| formula | space group | case | measured | functional | result |
|---|---|---|---|---|---|
| LiRh6SiP3 | #187 | - | - | r2SCAN | shear elastic modulus 69 GPa; Young's modulus E 188 GPa |
| BaB2O4 (BBO) | #41 | start: r²SCAN | - | G0W0@r2SCAN | minimum over k of Ec(k) − Ev(k) in r2SCAN-based G0W0 7.69 eV; energy of the minimum direct gap above Eg in r²SCAN-based G₀W₀ 0.07 eV |
| NaMnZr2F11 | #12 | - | - | r2SCAN+U | degree of spin polarisation of a current flowing in the best direction 0.0 %; largest altermagnetic band splitting 0.00 eV; average altermagnetic spin splitting 0.000 eV |
| CsAsO3 | #57 | - | - | r2SCAN | magnetic moment 0.00 μB/atom |
| KCo4InAs4 | #123 | - | - | r2SCAN | D_calc 6.10 g/cm3; formation energy with respect to competing phases 105 meV atom⁻¹; cohesive energy Ec 3.57 eV atom⁻¹; DOS at the Fermi level 0.36 per eV per atom |
| K2S2 (potassium disulfide) | #189 | - | - | DD-r2SCANH | lowest direct band-to-band transition energy minus band gap in DD-r2SCANH 0.41 eV |
| BaHgGe | #194 | - | - | r2SCAN | average volume per atom 30.4 Å³ per atom |
| KRh4Zn2P2 | #123 | compare: mixture | - | PBE | V_atom (PBE) 17.54 Å³ per atom; energy of formation calculated with the PBE functional -0.566 eV atom⁻¹ |
| LaIrBeH | #129 | - | - | r2SCAN | average volume per atom 15.6 Å³ per atom |
| PaTaO5 | #15 | - | - | r2SCAN | E_f -3.49 eV atom⁻¹ |
| PtSi2B2P4 | #1 | - | - | PBE | E_f -0.38 eV atom⁻¹ |
| Mg3Ru5Sb3 | #156 | - | - | a learned potential, on a structure that the potential relaxed and DFT didn't | V_MLIP (MLIP-relaxed geometry, not DFT-relaxed) 16.40 Å³ per atom; MLIP formation energy (MLIP-relaxed structure, no DFT relaxation) -0.219 eV atom⁻¹; energy relative to competing phases from a machine-learning potential, on a geometry optimized with the potential but not with DFT 81 meV atom⁻¹ |
| BaLa4Bi4Te | #139 | - | - | r2SCAN | E_f -1.44 eV atom⁻¹ |
| BiMnO3 (bismuth manganite) | #161 | - | BiMnO3 (perovskite): density 8.43 g/cm³ (from unit-cell volume) | r2SCAN | D_calc 8.44 g/cm3; formation energy with respect to competing phases 36 meV atom⁻¹; cohesive energy Ec 4.48 eV atom⁻¹; DOS at the Fermi level 0.13 per eV per atom |
| La2MgVO6 | #14 | - | - | r2SCAN+U | E_f -3.33 eV atom⁻¹ |
| ScCo | Pm-3m | - | - | PBE | largest atom-resolved magnetic moment 0.46 μB; saturation magnetic polarisation Js 0.00 T; magnitude of the spin polarization at the Fermi level 0.0 %; energetic preference for ferromagnetism over the lowest-lying alternative ordering -5 meV per magnetic atom |
| ordered In0.75Ga0.25P | #215 | - | In0.75Ga0.25P (P63mc): band gap 1.6 eV (nanostructure, 10 K, photoluminescence assigned to band-to-band emission) | HSE06 | theoretical energy band gap 1.58 eV |
| RbKAg2Te2 | P4mm | - | - | HSEsol | E_f -0.72 eV atom⁻¹ |
| K2S2O7 (potassium pyrosulfate) | #5 | - | K2S2O7 (C2/c): formation enthalpy -1986.6 kJ/mol (298 K) | PBE | E_f -1.64 eV atom⁻¹ |
| CrSbSe3 (chromium antimony triselenide) | #62 | - | - | r2SCAN+rVV10 | theoretical minimum direct energy gap 1.13 eV |
| La2GdAu3In3 | #38 | - | - | r2SCAN | D_calc 10.21 g/cm3; formation energy with respect to competing phases 7 meV atom⁻¹; cohesive energy Ec 4.10 eV atom⁻¹; DOS at the Fermi level 0.45 per eV per atom |
| NaYS4 | #125 | - | - | r2SCAN | magnetic moment 0.00 μB/atom |
| CeOF2 | #194 | - | - | r2SCAN+rVV10 | E_f -3.93 eV atom⁻¹ |
| NaNi2AlO6 | #8 | nonmagnetic calculation | - | r2SCAN+rVV10 | theoretical minimum direct energy gap 1.53 eV |
| Ba2TcO4 | I4/mmm | - | - | r2SCAN linear response, Monte Carlo | antiferromagnetic ordering temperature T_N from linear-response exchange parameters 391 K |
| NaBO2 (sodium metaborate) | #14 | - | - | r2SCAN+rVV10 | shear elastic modulus 43 GPa; Young's modulus E 106 GPa |
| BeB2C2 | #59 | - | - | r2SCAN+rVV10 | E_f -0.15 eV atom⁻¹ |
| LiMgGeSe3 | #162 | - | - | HSEsol | theoretical energy band gap 2.58 eV |
| BaBiF6 | R-3 | - | - | r2SCAN+rVV10 | magnetic moment 0.00 μB/atom |
| PaBO4 | #88 | - | - | r2SCAN+rVV10 | magnetic moment 0.00 μB/atom |
| CoFeO2 | #11 | - | - | r2SCAN | E_f -1.17 eV atom⁻¹ |
| KNbI3Br3 | #160 | - | - | r2SCAN+rVV10 | E_f -0.98 eV atom⁻¹ |